Computed values

formula  space group  case  functional  remark  result  lab value
ZrRh$_2$Li  P4/mmm, tetragonal  -  GGA-PBEsol  -  density of states within about 0.2 eV of the Fermi level 0.440 states/eV per atom; mean Fermi velocity 5.101 10⁵ m/s; shear modulus (Hill average) 63.38 GPa; Young's modulus (Hill average) 167.4 GPa; elastic constant C11 216.2 GPa; elastic constant C12 106.1 GPa  -
La$_2$Si$_2$Te  R$\bar{3}$m, rhombohedral  -  HSEsol+SOC  -  density of states within about 0.2 eV of the Fermi level 0.272 states/eV per atom  -
Rb$_2$HgGeSe$_4$  I$\bar{4}$2m, tetragonal  -  DFT-LDA  doubtful  mean electron mass 0.61 m_e  -
BeZn$_3$Te$_3$S  Cm, monoclinic  -  PBEsol+D3  -  hole mass (harmonic mean over directions) 0.253 m_e  -
FrGaTe$_2$  P6$_3$/mmc, hexagonal  -  GGA-PBEsol  -  density of states within about 0.2 eV of the Fermi level 0.255 states/eV per atom  -
RbAlCl$_6$  P1, triclinic  -  r²SCAN  -  highest zone-centre vibration of the computed cell 497.0 cm⁻¹  -
SrAl4O7  C2/c  +1% biaxial strain in the (001) plane  r²SCAN  without LO-TO splitting  top optical phonon 949 cm-1  -
Ba2YAg5S6  C2/m  -  r²SCAN  without LO-TO splitting  top optical phonon 324 cm-1  -
Ni  Pm-3n  -  GGA-PBEsol  -  volume 10.6 Å³/atom  Ni (Fm-3m): volume 10.94 Å³/atom (293 K, diffraction)
MgZn5Te6  Pmm2  -  r²SCAN  -  energy of formation -0.64 eV/atom  -
V$_5$Cu  Cmmm, orthorhombic  -  SOGGA11  -  volume 14.1 Å³/atom  -
CsRb$_2$MgCl$_5$  Immm, orthorhombic  lattice parameters set to CsRb$_2$MgBr$_5$ values  GGA-PBEsol  without LO-TO splitting  top optical phonon 241 cm-1  -
Mg$_3$Y$_6$Al$_2$In  Immm, orthorhombic  -  GGA-PBEsol  -  bulk modulus 58 GPa  -
V2ZrN  Cmmm  -  HISS  doubtful: the k-mesh, or the interpolation on it, may be too coarse  lowest optical phonon at the zone centre (negative if imaginary) 174.0 cm⁻¹  -
Y$_3$CuAl$_5$  P$\bar{6}$2m, hexagonal  -  HISS+SOC  -  density of states within about 0.2 eV of the Fermi level 0.336 states/eV per atom  -
Sr$_2$MnPbTe$_4$  P2/m, monoclinic  -  GGA-PBEsol  -  lowest optical phonon at the zone centre (negative if imaginary) 37.54 cm⁻¹  -